Formula, Symmetry, System, Method, Remark, Result, measured
Mg2SiSe6S, R3, "sheet, 2 layers", PBE+D3(BJ), -, average nearest-neighbor distance 2.329 Å; vertical height h between the lowest and highest atoms 10.06 Å; mean interlayer distance 6.598 Å, -
Nb₄V₂C₃, C2/m, "(110) slab, t_film = 9.0 Å", MACE-MPA-0 (machine-learned potential), -, surface energy 2.70 J m-2, -
Na5Li3F8, I4/mmm, -, DFT-PBEsol, -, theoretical energy gap 6.80 eV, -
SrCa₃O₄, C2/m, -, optB88-vdW, -, reciprocal of the direction-averaged inverse hole effective mass 0.851 m₀, -
TiMo₅, P2/m, -, DFT-PBEsol, -, lattice constant a 2.735 Å; cell parameter along the b axis 4.410 Å; c-axis lattice parameter 7.616 Å; mass per unit volume 9.539 g/cc; average nearest-neighbor distance 2.683 Å; conventional-cell β 90.39 degrees, -
SiGe, Pmm2, -, DFT (LDA), -, formation energy 0.02 eV/atom, -
α-nickel(II) sulfide, -, "(101̄0) slab, t_film = 6.0 Å", DFT-r2SCAN, doubtful, workfunction 5.48 eV, -
GaAl₂As₃, Imm2, "(010) slab, t_film = 18.3 Å", PET-MAD-S 1.6 (machine-learned potential), -, surface energy 0.87 J m-2, -
CoNiIn2, P4/mmm, "(110) surface, 4.4 Å film", DFT-PBEsol, -, N(E) within ~0.2 eV of E_F 1.212 states/eV per atom; spin polarisation in the vicinity of the Fermi level -41.68 %; largest on-site spin moment 1.210 Bohr magnetons, -
Ta₃NbC₄, Pm3̄m, -, DFT-PBE, -, mean atomic volume 11.2 Å³/atom, -
Bi2O2Se, I4/mmm, "neutral Se interstitial, 25-atom cell", HSE06@PBE, -, theoretical largest E_g near the Fermi energy 1.203 eV; theoretical energy gap between occupied and unoccupied states 1.203 eV, -
Cd₂HgSTe₂, Imm2, -, rev-vdW-DF2, -, mean atomic volume 32.8 Å³/atom, -
β-BaFe₂S₄, -, "neutral barium monovacancy, 28-atom cell, μ_i = μ_i(pure element)", SevenNet-l3i5 (machine-learned potential), -, E_f 4.63 eV, -
Al₃GaP₄, Cm, "(010) slab, t_film = 5.8 Å", DFT-PBEsol, -, VBM depth below vacuum 5.75 eV, -
Zr₃RhCu₂, Cmmm, "(100) slab, t_film = 6.8 Å", DFT-PBE, -, N(E) within ~0.2 eV of E_F 1.229 states/eV per atom, -
GaAl₂As₂Sb, P3m1, "(112̄0) slab, t_film = 6.2 Å", DFT-HSE06, -, theoretical energy gap 0.72 eV, -
rock-salt sodium fluoride, -, "neutral sodium monovacancy, 32-atom supercell, F-rich conditions", SevenNet-0+D3(BJ) (machine-learned potential), -, E_f 0.04 eV, -
Na2CdPb, F-43m, "neutral Pb-on-Cd antisite, 32-atom cell", DFT-PBEsol, -, N(E) within ~0.4 eV of E_F 0.260 states/eV per atom, -
B1 magnesium oxide, -, "(110) slab, t_film = 10.5 Å", DFT-PBEsol, -, theoretical energy gap 2.00 eV, bulk MgO (Fm-3m): band gap 7.8 eV
NaTaO₃ (sodium tantalate), R3̄, -, BLYP, -, effective mass of electrons 2.26 m₀, -
Cu₂InGaO₄, P3̄m1, "neutral lithium in an interstitial position, 32-site supercell", DFT-r2SCAN, -, theoretical largest E_g near the Fermi energy 0.488 eV; theoretical energy gap between occupied and unoccupied states 0.000 eV, -
Al₂AsSb, R3m, "(112̄0) slab, t_film = 8.5 Å", PBEsol+D3(BJ), -, VBM depth below vacuum 5.10 eV, -
SrBi₃, Pm3̄m, "(111) slab, t_film = 14.4 Å", DFT-r2SCAN, -, theoretical energy gap 0.00 eV, "bulk SrBi3 (Pm-3m): band gap 0 eV (a metal, no gap)"
AgCu₂AuSn₂, I4mm, "(100) slab, t_film = 6.3 Å", DFT-PBE, -, surface energy 0.71 J m-2, -
α-lithium aluminum oxide, -, "neutral fluorine in an interstitial position, biaxial ε_∥ = -0.75% in (0001) ({111} in cubic indices), 28 atoms/cell", DFT-PBE, -, total spin magnetic moment of the cell 1 Bohr magnetons; largest on-site spin moment 0.319 Bohr magnetons, -
Pd₆Bi₃SbSe₄, Cm, -, RPBE, -, formation energy -0.35 eV/atom, -
Ga₄TeSe₃, P3m1, "silicon on the gallium site (site 4 of 4), 25% Si substitution", PBE+D2, doubtful, total spin magnetic moment of the cell 0.109 Bohr magnetons; largest on-site spin moment 0.022 Bohr magnetons, -
CdI₂ (cadmium iodide), R3̄m, "two-dimensional crystal, 2 monolayers", PBE+D3, -, CBM depth below vacuum 3.88 eV, -
MoSi₃C₄, Cm, -, DFT-r2SCAN, -, N(E) within ~0.4 eV of E_F 0.191 states/eV per atom, -
zinc-blende gallium arsenide, -, "neutral gallium-on-arsenic antisite, 32-atom supercell, As-rich conditions", DFT-PBEsol, -, E_f 2.71 eV, -
NiAg, P6̄m2, -, DFT-PBEsol, -, spin polarisation in the vicinity of the Fermi level -50.08 %, -
Ir₄In₅Ga₃, P4̄3m, -, DFT-r2SCAN, -, N(E) within ~0.4 eV of E_F 0.422 states/eV per atom, -